Simulation summary

FeSnAs (Pmn21), (100) surface, 7.5 Å film / DFT (PBEsol) (remark: doubtful) / workfunction 4.49 eV
rhombohedral ordered PbS0.8Se0.2 (R-3m), (11-20) slab, 6.3 Å thick film / MS2 / workfunction 4.25 eV
Bi5SbTe9, neutral Bi-on-Te antisite (site 7 of 9) in a sheet, 30-atom cell / DFT (r2SCAN) (remark: doubtful) / workfunction 5.44 eV
orthorhombic ordered PtGe0.5Si0.5 (Pmn2_1), (100) slab, 5.5 Å thick film / DFT (PBE) / workfunction 4.75 eV
Te-I, (10-11) slab, 5.3 Å thick film / DFT (PBE) / workfunction 5.04 eV; vs expt.: Te (P3121): work function 4.73 eV (approximate, photoelectric threshold)
orthorhombic NiPdGeSi (Pmc2_1), (010) slab, 11.9 Å thick film / DFT (PBEsol) / workfunction 4.34 eV
monoclinic VSrN2 (P2_1/c), (010) slab, 3.7 Å thick film / DFT (PBEsol) / workfunction 1.68 eV
face-centered cubic Ru, (110) slab, 9.3 Å thick film / DFT (PBEsol) / workfunction 4.44 eV; vs expt.: Ru (P63/mmc): work function 4.6 eV (polycrystal)
hexagonal RhMo (P-6m2), (11-20) slab, 5.5 Å thick film / DFT (PBEsol) / workfunction 4.45 eV
GaSe (P63/mmc), (10-10) surface, 13.3 Å film / PW91 / workfunction 4.89 eV; vs expt.: GaSe (P-6m2): work function 5.2 eV (ultraviolet photoemission in ultrahigh vacuum)
CuY, thin (110)-oriented layer, approximately 7 Å thick / DFT (PBEsol) / workfunction 3.25 eV
Ni2In-type NiMnGe, (11-20) slab, 6.1 Å thick film / DFT-LDA / workfunction 4.62 eV
B2 YIr (Pm-3m), (110) surface, 19.1 Å film / DFT (PBEsol) / workfunction 3.82 eV
orthorhombic MoTi (Cmmm), (010) slab, 11.7 Å thick film / DFT-LDA / workfunction 4.80 eV
cubic BAs, (110) slab, 5.1 Å thick film / DFT (r2SCAN) / workfunction 5.70 eV
PbSe, (110) film, about 15 Å thick, with Ge for the outermost Pb / DFT-LDA / workfunction 5.20 eV
LuAl3 (P63/mmc), (0001) surface, 9.2 Å film / DFT (PBEsol) / workfunction 4.07 eV
alpha-Al, (110) slab, 14.2 Å thick film / vdW-DF-cx / workfunction 3.91 eV; vs expt.: work function 4.28 eV (fcc, (110) face)
B1 InN, (001) slab, 18.6 Å thick film / DFT-LDA (remark: doubtful) / workfunction 4.57 eV
monoclinic IrTiSi2 (P2_1/m), (001) slab, 6.0 Å thick film / DFT (PBEsol) / workfunction 4.92 eV
orthorhombic TiHf2CN2 (Imm2), (010) slab, 4.5 Å thick film / PBE+rVV10L / workfunction 2.67 eV
TiNbGa2 (Pmmm), (110) surface, 11.4 Å film / PW91 / workfunction 4.53 eV
hcp Tl, (11-20) slab, 8.6 Å thick film / WC / workfunction 3.58 eV; vs expt.: Tl (P63/mmc): work function 3.84 eV (contact potential difference)
orthorhombic NiSi (Pmmn), (001) slab, 14.0 Å thick film / RPBE / workfunction 4.52 eV; vs expt.: NiSi (Pnma): work function 4.82 eV